Simulation summary

We ran HSE on Y₂SrS₃ (#164) (started as P-3m1 (form 2)) (remark: doubtful: it includes the strain energy of another functional's geometry) and found that its energy relative to the P-3m1 (form 1) structure is -8.680 meV/atom.
When PtVTi₂N (#123) is calculated with GGA-PBEsol, the theoretical band gap is 0.0 eV.
We ran Stillinger-Weber (force field) on Hg₃Cd₃TeS₃Se₂ (#8) and found that its lowest optical phonon at the zone centre (negative if imaginary) is 47.21 cm⁻¹.
We ran SCAN on FeLaSi₃ (#107) (-1.5% uniaxial strain along [110]) and found that its density of states within about 0.2 eV of the Fermi level is 0.432 states/eV per atom.
We ran HSE on Ga₃PdY₄ (#44) (remark: doubtful: it includes the strain energy of another functional's geometry) and found that its formation energy is -0.8 eV per atom.
When C₁₆H₁₅ (#2) (at 0.5 GPa) is calculated with HSE06+D3(BJ) (remark: doubtful: the cell isn't fully relaxed), the volume is 8 Å³ per atom.
We ran SevenNet-l3i5 (machine-learned potential) on SnIrBaO₆ (#149) and found that its formation energy is -1.5 eV per atom.
When CrAl8 (I4/mmm) is calculated with PBEsol+SOC, the density of states within about 0.2 eV of the Fermi level is 0.537 states/eV per atom, the largest spin moment on one atom is 2.177 μB and the largest orbital moment on one atom, in size is 0.007 μB.
When palmierite-type Nb₂Ba₃O₈ (-0.5% biaxial strain in the (0001) plane) is calculated with r²SCAN, the strain normal to the (0001) plane is 0.339 %.
When C₂₈H₁₆N₂ (#15) (at 6 GPa) is calculated with r²SCAN+D4, the volume is 8 Å³ per atom. Experiment gives C28H16N2 (C2/c) at ambient pressure a volume of 10.38 Å³/atom (190 K, diffraction).
We ran HSE on Al5P2AsSb2 (R3m) and found that its theoretical smallest direct gap is 1.076 eV.
When MoTaN (#129) is calculated with r²SCAN, the density of states within about 0.2 eV of the Fermi level is 0.257 states/eV per atom, the shear modulus (Hill average) is 178.9 GPa, the Young's modulus (Hill average) is 452.8 GPa, the elastic constant C11 is 592.9 GPa, the elastic constant C12 is 218.8 GPa and the elastic constant C13 is 188.7 GPa.
We ran LDA on Pt₃Rb₂S₄ (#69) (-3% biaxial strain in the (001) plane, other dimensions held) (remark: doubtful) and found that its hole mass (harmonic mean over directions) is 0.736 m_e.
When NbRu5Al4 (P4/mmm) is calculated with GGA-PBEsol, the formation energy is -0.6 eV per atom.
When V₇Si (#139) is calculated with MACE-MPA-0 (machine-learned potential) (remark: without LO-TO splitting), the highest zone-center phonon is 295 cm⁻¹.
When AlCuRu₂ (#123) is calculated with vdW-DF-C09, the formation energy is -0.1 eV per atom.
We ran LDA on BiTi₂Nb₂Sb (#107) (remark: doubtful: it includes the strain energy of another functional's geometry) and found that its formation energy is -0.1 eV per atom.
When Zn₇CaO₁₂ (#204) (on the lattice of CaMn7O12) is calculated with GGA-PBEsol, the theoretical band gap is 0.0 eV.
We ran r²SCAN on Mo₂ZnMgO₈ (#3) (+2.25% shear strain between [010] and [001]) and found that its mean distance to the nearest neighbour is 1.855 Å, its shortest distance from Mo to its first shell of neighbours is 1.775 Å and its longest distance from Mo to its first shell of neighbours is 1.905 Å.
When La₄As₂SbBi (#10) (+2.4% uniaxial strain along [100]) is calculated with r²SCAN, the lattice constant a is 8.003 Å, the lattice constant b is 4.491 Å, the lattice constant c is 7.816 Å, the density is 6.498 g/cm³, the mean distance to the nearest neighbour is 3.166 Å and the shortest distance from As to its first shell of neighbours is 3.121 Å.
We ran r²SCAN on Zr3Ni4Si3Ge (Imm2) (-2% biaxial strain in the (001) plane) and found that its volume is 14 Å³ per atom.
We ran r²SCAN on VTa8 (I4/mmm) and found that its density of states within about 0.2 eV of the Fermi level is 1.302 states/eV per atom.
When SnTeSe (#156) is calculated with r²SCAN+D3(BJ), the formation energy is -0.3 eV per atom.
When Ag₂KPO₄ (#121) is calculated with MACE-MPA-0 (machine-learned potential), the formation energy is -1.6 eV per atom.
We ran LDA (VWN) on Ni₃Pu (#221) and found that its mean Fermi velocity is 0.933 10⁵ m/s.
When Ti2Pd2AlSb (Ama2) (at 2.5 GPa) is calculated with GGA-PBEsol, the theoretical smallest direct gap is 0.646 eV.
When C₁₆H₄F₁₀N₄ (#2) (at 1 GPa) is calculated with HSE06+D3(BJ), the electron effective mass is 2.58 electron masses.
We ran AM05 on Ti₂AlAuO₆ (#123) (at 12 GPa) (remark: doubtful: the average over energy may be far from the value at the Fermi level itself, and can even change the other way) and found that its density of states within about 0.2 eV of the Fermi level is 0.209 states/eV per atom.
When C₄HClN₂S₂ (#14) (at 1 GPa) is calculated with r²SCAN+D3(BJ), the lowest optical phonon at the zone centre (negative if imaginary) is 35.74 cm⁻¹.
When Ni₄RuCo₃ (#123) is calculated with GGA-PBEsol, the formation energy is 0.1 eV per atom.
When SnAuAgO₂ (#15) is calculated with GGA-PBEsol, the lowest optical phonon at the zone centre (negative if imaginary) is 19.18 cm⁻¹.
When Cd₆Hg₂S₇Se (#156) is calculated with WC (remark: doubtful: it includes the strain energy of another functional's geometry), the formation energy is -0.6 eV per atom.